First-principles data

MgI2O6 (P21, monoclinic), under +4.5% shear between [010] and [001] by HSE06@PBE → computed min. direct gap 4.860 eV
MgCd2Te3 (P3m1, trigonal), cell parameters taken from MgZn2Te3 by PBEsol → computed min. direct gap 1.357 eV
CsHgAs3O6 (R3, rhombohedral) by r2SCAN → computed min. direct gap 2.200 eV
2H-WSSe (P63mc, hexagonal), under +5.4% shear between [0001] and [11-20] by GFN1-xTB (tight binding) → computed min. direct gap 2.076 eV; vs expt.: WSSe (alloy, P63/mmc): optical gap = 1.77 eV (1 layer, micro-photoluminescence peak)
ordered Cd0.25Zn0.75O (Amm2, orthorhombic) by LDA → computed min. direct gap 0.276 eV; vs expt.: Cd0.25Zn0.75O (alloy, P63mc): band gap = 2.46 eV (film, near-band-edge luminescence)
davemaoite (CaSiO3) (Pm-3m, cubic) by PBE0@PBE → computed min. direct gap 7.168 eV
cubic BaTiO3 (Pm-3m, cubic), -1% equibiaxial strain in (111) by GW (G0W0 from PBE) → computed min. direct gap 3.131 eV; vs expt.: unstrained BaTiO3 (Pm-3m): band gap = 3.41 eV (thermal gap from high-temperature equilibrium conductivity (above 600 C), conductivity minimum vs PO2)
CdHgIn2Al2O8 (Pm), -2.4% biaxial strain in the (001) plane by HSE06@PBE → computed min. direct gap 1.811 eV
Nb2O5 (Pbam) by HSE06@PBE → computed min. direct gap 4.402 eV; vs expt.: Nb2O5 (orthorhombic, Pbam): band gap = 3.5 eV
LiSbSe2 (P3m1, trigonal) by PBEsol → computed min. direct gap 0.387 eV
SrAl2TiO6 (R32, rhombohedral), cell parameters taken from SrAl2ZrO6 by PBE → computed min. direct gap 1.890 eV
SrCa2F6 (P-3m1, trigonal), -2.4% equibiaxial strain in (0001) by HSE06@PBE → computed min. direct gap 9.617 eV
A-type Sc2O3 by HSE06 → computed min. direct gap 5.543 eV; vs expt.: Sc2O3 (Ia-3): band gap = 5.7 eV
ordered W0.25Mo0.75O3 (Pm, monoclinic), -1% axial strain in the [100] direction by HSE06 → computed min. direct gap 3.351 eV
ordered Mg0.25Hg0.25Zn0.5Te (P-4m2, tetragonal) by HSE06 → computed min. direct gap 1.453 eV
AlB2N3 (Fmm2), at 3 GPa by GW (G0W0 from PBE) → computed min. direct gap 4.916 eV
Y3ScO6 (R3, rhombohedral) by r2SCANh → computed min. direct gap 6.106 eV
PdZnP4 (Pc, monoclinic), -3% axial strain in the [001] direction by WC → computed min. direct gap 0.714 eV
YScO3 (Pnma) by HSE03 → computed min. direct gap 5.992 eV
GaAl5N6 (P31m), +1% biaxial strain in the (11-20) plane by PBE → computed min. direct gap 3.534 eV
ordered Cd0.5Zn0.5Te (R3m, rhombohedral), under +1.12% shear between [1-100] and [11-20] by HSE06@PBE → computed min. direct gap 1.507 eV
Sr3HfTi2O9 (P4/mmm, tetragonal) by HSEsol → computed min. direct gap 3.560 eV
monoclinic Y2O3 by PBE0@PBE → computed min. direct gap 6.779 eV; vs expt.: Y2O3 (Ia-3): band gap = 5.7 eV
ordered GaTe0.5Se0.5 (P3m1, trigonal), +1.6% equibiaxial strain in (0001) by r2SCAN+D3(BJ) → computed min. direct gap 0.417 eV; vs expt.: GaTe0.5Se0.5 (alloy, monoclinic, C2/m): band gap = 1.8 eV (nanostructure, photoluminescence)
ordered MoS1.25Se0.75 (P3m1, trigonal), (0001)-plane biaxial strain: +2%, cell clamped out of plane by GFN1-xTB (tight binding) (remark: doubtful: it relaxed to a cell whose proportions differ from the given one's by over 8%) → computed min. direct gap 0.227 eV
cotunnite-type PbBr2 (Pnma, orthorhombic) by PBEsol → computed min. direct gap 3.167 eV; vs expt.: optical gap = 3.97 eV (8 K, polarized reflectance)
cubic SrTiO3 (Pm-3m) by HSEsol → computed min. direct gap 3.579 eV; vs expt.: smallest direct gap = 3.75 eV (perovskite, ellipsometry)
YNbO4 (P-4m2, tetragonal), pressurized to 20 GPa by PBE0 → computed min. direct gap 4.405 eV; vs expt.: YNbO4 (monoclinic fergusonite, C2/c) at ambient pressure: band gap = 4.56 eV (powder, 300 K, diffuse reflectance)
AlNO4 (P3121, trigonal) by HSE06@PBE → computed min. direct gap 7.927 eV
ZrSi2O6 (C222, orthorhombic) by PBEsol → computed min. direct gap 5.068 eV
ordered KTa0.5Nb0.5O3 (P4/mmm, tetragonal), pressurized to 15 GPa by HSE06@PBE → computed min. direct gap 3.964 eV
CdBr2, two-dimensional crystal by LDA → computed min. direct gap 3.067 eV